{"compound": "AgIn2AsTe2", "space_group": "Cc", "method": "r2SCAN with independent particles and HSE06's gap", "spread in the absorption edge across light polarizations [eV]": 0.16, "electronic contribution to the relative permittivity at the independent-particle level": 10.18, "maximum theoretical power conversion efficiency (PCE) of a solar absorber layer 500 nm thick [%]": 23.1, "optical absorption coefficient α at 589 nm [per μm]": 15.90}
{"compound": "Cd2Ge7O16", "space_group": "P-4b2", "system": "gap: HSE06, wavelength: 589, thickness: 500", "method": "r2SCAN with independent particles and HSE06's gap", "spread in the absorption edge across light polarizations [eV]": 0.04, "optical absorption coefficient α at 589 nm [per μm]": 0.00, "maximum theoretical power conversion efficiency (PCE) of a solar absorber layer 500 nm thick [%]": 0.0, "electronic contribution to the relative permittivity at the independent-particle level": 3.29, "V_d": 44.2}
{"compound": "K2ZnO2", "space_group": "Ibam", "system": "gap: HSE06, wavelength: 589, thickness: 500", "method": "r2SCAN with independent particles and HSE06's gap", "spread in the absorption edge across light polarizations [eV]": 0.27, "optical absorption coefficient α at 589 nm [per μm]": 0.00, "maximum theoretical power conversion efficiency (PCE) of a solar absorber layer 500 nm thick [%]": 0.3, "electronic contribution to the relative permittivity at the independent-particle level": 2.99, "V_d": 27.0}
{"compound": "calcite-type InBO3", "space_group": "R-3c", "system": "gap: HSE06, wavelength: 589, thickness: 500", "method": "r2SCAN with independent particles and HSE06's gap", "spread in the absorption edge across light polarizations [eV]": 0.71, "optical absorption coefficient α at 589 nm [per μm]": 0.00, "maximum theoretical power conversion efficiency (PCE) of a solar absorber layer 500 nm thick [%]": 0.0, "electronic contribution to the relative permittivity at the independent-particle level": 3.20, "V_d": 56.9}
{"compound": "Cs2ZrO3 (cesium zirconate)", "space_group": "Cmcm", "system": "gap: HSE06, wavelength: 589, thickness: 500", "method": "r2SCAN with independent particles and HSE06's gap", "spread in the absorption edge across light polarizations [eV]": 0.62, "optical absorption coefficient α at 589 nm [per μm]": 0.00, "maximum theoretical power conversion efficiency (PCE) of a solar absorber layer 500 nm thick [%]": 0.0, "electronic contribution to the relative permittivity at the independent-particle level": 3.31, "V_d": 41.6}
{"compound": "SiSe (silicon monoselenide)", "space_group": "Pnma", "method": "r2SCAN with independent particles and HSE06's gap", "spread in the absorption edge across light polarizations [eV]": 0.74, "electronic contribution to the relative permittivity at the independent-particle level": 14.11, "maximum theoretical power conversion efficiency (PCE) of a solar absorber layer 30 nm thick [%]": 3.51, "optical absorption coefficient α at 589 nm [per μm]": 26.17}
{"compound": "alpha-MnMoO4", "space_group": "C2/m", "system": "gap: own, wavelength: 589, thickness: 100", "method": "r2SCAN+U with independent particles and r2SCAN+U's gap", "spread in the absorption edge across light polarizations [eV]": 0.22, "optical absorption coefficient α at 589 nm [per μm]": 0.00, "maximum theoretical power conversion efficiency (PCE) of a solar absorber layer 100 nm thick [%]": 5.3, "electronic contribution to the relative permittivity at the independent-particle level": 4.63}
{"compound": "Cu2CdSiTe2S2", "space_group": "C2", "system": "gap: HSE06, wavelength: 589, thickness: 500", "method": "r2SCAN with independent particles and HSE06's gap", "spread in the absorption edge across light polarizations [eV]": 0.28, "optical absorption coefficient α at 589 nm [per μm]": 3.05, "maximum theoretical power conversion efficiency (PCE) of a solar absorber layer 500 nm thick [%]": 25.3, "electronic contribution to the relative permittivity at the independent-particle level": 7.81}
{"compound": "Ga2TeSe2", "space_group": "I4_1md", "method": "r2SCAN with independent particles and HSE06's gap", "spread in the absorption edge across light polarizations [eV]": 0.05, "electronic contribution to the relative permittivity at the independent-particle level": 6.63, "maximum theoretical power conversion efficiency (PCE) of a solar absorber layer 500 nm thick [%]": 6.5, "optical absorption coefficient α at 589 nm [per μm]": 0.00}
{"compound": "TiV2O4", "space_group": "P-1", "method": "r2SCAN+U with independent particles and r2SCAN+U's gap", "spread in the absorption edge across light polarizations [eV]": 1.16, "electronic contribution to the relative permittivity at the independent-particle level": 9.09, "optical absorption coefficient α at 589 nm [per μm]": 9.80, "maximum theoretical power conversion efficiency (PCE) of a solar absorber layer 30 nm thick [%]": 9.27}
{"compound": "Ca2PdH4", "space_group": "I4/mmm", "system": "gap: own, wavelength: 589, thickness: 500", "method": "r2SCAN with independent particles and HSEsol's gap", "spread in the absorption edge across light polarizations [eV]": 1.73, "optical absorption coefficient α at 589 nm [per μm]": 63.20, "maximum theoretical power conversion efficiency (PCE) of a solar absorber layer 500 nm thick [%]": 11.9, "electronic contribution to the relative permittivity at the independent-particle level": 10.92}
{"compound": "CuV2O6 (copper metavanadate)", "space_group": "P-1", "method": "r2SCAN+U with independent particles and r2SCAN+U's gap", "spread in the absorption edge across light polarizations [eV]": 0.03, "electronic contribution to the relative permittivity at the independent-particle level": 6.04, "optical absorption coefficient α at 589 nm [per μm]": 0.53, "maximum theoretical power conversion efficiency (PCE) of a solar absorber layer 50 nm thick [%]": 7.7}
{"compound": "K4CdP2", "space_group": "R-3m", "method": "r2SCAN with independent particles and HSE06's gap", "spread in the absorption edge across light polarizations [eV]": 0.25, "electronic contribution to the relative permittivity at the independent-particle level": 5.04}
{"compound": "Mn3Nb6O11", "space_group": "P-3m1", "system": "gap: HSE06, wavelength: 589, thickness: 500", "method": "r2SCAN+U with independent particles and HSE06's gap", "spread in the absorption edge across light polarizations [eV]": 0.00, "optical absorption coefficient α at 589 nm [per μm]": 3.27, "maximum theoretical power conversion efficiency (PCE) of a solar absorber layer 500 nm thick [%]": 19.8, "electronic contribution to the relative permittivity at the independent-particle level": 8.25}
{"compound": "Nd2(CN2)NCl", "space_group": "Cmmm", "system": "gap: HSE06, wavelength: 589, thickness: 500", "method": "r2SCAN+rVV10 with independent particles and HSE06's gap", "spread in the absorption edge across light polarizations [eV]": 0.44, "optical absorption coefficient α at 589 nm [per μm]": 0.00, "maximum theoretical power conversion efficiency (PCE) of a solar absorber layer 500 nm thick [%]": 1.3, "electronic contribution to the relative permittivity at the independent-particle level": 4.81, "V_d": 19.3}
{"compound": "orthorhombic barium metaplumbate", "system": "gap: own, wavelength: 589, thickness: 500", "method": "r2SCAN with independent particles and r2SCAN0's gap", "spread in the absorption edge across light polarizations [eV]": 0.05, "optical absorption coefficient α at 589 nm [per μm]": 10.97, "maximum theoretical power conversion efficiency (PCE) of a solar absorber layer 500 nm thick [%]": 16.6, "electronic contribution to the relative permittivity at the independent-particle level": 5.49}
{"compound": "Bi2SeS2", "space_group": "Pnma", "method": "r2SCAN with independent particles and HSE06's gap", "spread in the absorption edge across light polarizations [eV]": 0.28, "electronic contribution to the relative permittivity at the independent-particle level": 10.89, "maximum theoretical power conversion efficiency (PCE) of a solar absorber layer 500 nm thick [%]": 18.9, "optical absorption coefficient α at 589 nm [per μm]": 1.08}
{"compound": "CaSn4Te5", "space_group": "R-3m", "method": "r2SCAN+rVV10 with independent particles and HSE06's gap", "spread in the absorption edge across light polarizations [eV]": 0.39, "electronic contribution to the relative permittivity at the independent-particle level": 24.88, "maximum theoretical power conversion efficiency (PCE) of a solar absorber layer 500 nm thick [%]": 15.7, "optical absorption coefficient α at 589 nm [per μm]": 77.27}
{"compound": "Ca3AlSb3", "space_group": "Pnma", "method": "r2SCAN+rVV10 with independent particles and HSE06's gap", "spread in the absorption edge across light polarizations [eV]": 0.43, "electronic contribution to the relative permittivity at the independent-particle level": 10.45, "maximum theoretical power conversion efficiency (PCE) of a solar absorber layer 500 nm thick [%]": 14.8, "optical absorption coefficient α at 589 nm [per μm]": 8.35}
{"compound": "ZnTe (zinc telluride)", "space_group": "F-43m", "system": "gap: G0W0, wavelength: 589, thickness: 100", "method": "r2SCAN with independent particles and G0W0's gap", "spread in the absorption edge across light polarizations [eV]": 0.00, "optical absorption coefficient α at 589 nm [per μm]": 0.00, "maximum theoretical power conversion efficiency (PCE) of a solar absorber layer 100 nm thick [%]": 5.3, "electronic contribution to the relative permittivity at the independent-particle level": 7.03, "experiment": "electronic permittivity = 7.28"}
{"compound": "BaCu2O2", "space_group": "I4_1/amd", "method": "r2SCAN+rVV10 with independent particles and HSE06's gap", "spread in the absorption edge across light polarizations [eV]": 0.65, "electronic contribution to the relative permittivity at the independent-particle level": 5.07, "maximum theoretical power conversion efficiency (PCE) of a solar absorber layer 500 nm thick [%]": 7.1, "optical absorption coefficient α at 589 nm [per μm]": 0.00}
{"compound": "GdCuS2", "space_group": "P21/c", "method": "r2SCAN with independent particles and HSE06's gap", "spread in the absorption edge across light polarizations [eV]": 0.38, "electronic contribution to the relative permittivity at the independent-particle level": 7.96, "maximum theoretical power conversion efficiency (PCE) of a solar absorber layer 30 nm thick [%]": 6.8, "optical absorption coefficient α at 589 nm [per μm]": 0.00}
{"compound": "KSbS2", "space_group": "C2/c", "method": "r2SCAN with independent particles and HSE06's gap", "spread in the absorption edge across light polarizations [eV]": 0.61, "electronic contribution to the relative permittivity at the independent-particle level": 6.09, "maximum theoretical power conversion efficiency (PCE) of a solar absorber layer 500 nm thick [%]": 15.4, "optical absorption coefficient α at 589 nm [per μm]": 0.00}
{"compound": "Li2GeTe3", "space_group": "Cmc2_1", "system": "gap: own, wavelength: 589, thickness: 500", "method": "r2SCAN with independent particles and HSEsol's gap", "spread in the absorption edge across light polarizations [eV]": 0.19, "optical absorption coefficient α at 589 nm [per μm]": 2.79, "maximum theoretical power conversion efficiency (PCE) of a solar absorber layer 500 nm thick [%]": 16.4, "electronic contribution to the relative permittivity at the independent-particle level": 6.87}